Computed values

Compound & Space group & System & Theory & Remark & Result & measured \\
\hline
cubic Al1 Li3 Sr1 Te4 & P-43m & - & DFT (PBE) & - & lattice constant a 6.592 angstrom; theoretical density 3.745 g/cm^3; average nearest-neighbor distance 2.789 angstrom; smallest first-neighbour distance of aluminum 2.654 angstrom; longest Al–neighbour distance in the first coordination sphere 2.654 angstrom & - \\
MgSnN2 & P3m1 & - & HSEsol & - & calculated bandgap energy 0.5 eV & MgSnN2 (alloy, Fm-3m): band gap = 2.3 eV \\
monoclinic ordered Zr0.5Ti0.5Nb2N3 & C2 & +1.6% biaxial strain in (001), no Poisson relaxation & PET-OMAD-S (machine-learned potential) & - & ΔE vs. the undeformed cell 9.878 meV per atom; mean in-plane normal stress in the tension-positive convention 9.012 GPa & - \\
tetragonal Pt1 Se1 & P42/m & - & GFN1-xTB (tight binding) & - & average volume per atom 20 A^3/atom & - \\
tetragonal O2 Sc2 Se1 & I4/mmm & - & DFT (PBEsol) & - & directional harmonic mean hole mass ⟨1/m_h*⟩⁻¹ 0.483 m0 & - \\
beta-SnSe & - & -0.75% (010) biaxial strain & DFT-LDA & - & ΔE vs. the undeformed cell 0.992 meV per atom; mean in-plane normal stress in the tension-positive convention -0.926 GPa & - \\
monoclinic Hf1 N5 Ti3 V1 & Cm & - & DFT (PBE) & - & density of states within about 0.2 eV of the Fermi energy 0.425 states/eV per atom & - \\
ordered GaTe0.5Se0.5 & - & ultrathin sheet, biaxial strain ε_∥ = -0.5% & DFT (r2SCAN) & - & calculated smallest valence-to-conduction band gap at the same k-point 1.771 eV & - \\
chalcopyrite AgAlSe2 & - & under 1.5 GPa pressure & DFT (PBE) & - & average volume per atom 25 A^3/atom & AgAlSe2 (I-42d) at ambient pressure: volume = 23.83 Å³/atom (diffraction) \\
rhombohedral Cl1 Cu1 In1 N1 & R3m & - & DFT (PBE) & doubtful & density of states within about 0.2 eV of the Fermi energy 0.100 states/eV per atom & - \\
rhombohedral Al1 Ga2 Lu1 O6 & R3 & - & MACE-MPA-0 (machine-learned potential) & - & average volume per atom 10 A^3/atom & - \\
tetragonal Al1 Ni2 Sb1 & P4mm & +3% (100) biaxial strain & DFT (PBEsol) & - & density of states within about 0.2 eV of the Fermi energy 0.396 states/eV per atom; ⟨v_F⟩ 4.877 10⁵ m/s & - \\
tetragonal I6 Na2 Pb1 Sn1 & P4/mmm & - & DFT (PBEsol) & - & directional harmonic mean hole mass ⟨1/m_h*⟩⁻¹ 0.052 m0 & - \\
hexagonal ordered W0.5Mo0.5N & P63/mmc & -1.6% (0001) biaxial strain & PET-MAD-S 1.6 (machine-learned potential) & - & ΔE vs. the undeformed cell 9.686 meV per atom; mean in-plane normal stress in the tension-positive convention -10.11 GPa & - \\
orthorhombic Ba1 Hf1 O6 Pb1 Zr1 & Pmmm & uniaxially strained by -2% along [010] & rSCAN & - & average electron effective mass 0.61 m0 & - \\
In2GeSiO7 & Cm & -0.75% biaxial strain in the (100) plane & MACE-MPA-0 (machine-learned potential) & - & average volume per atom 13 A^3/atom & - \\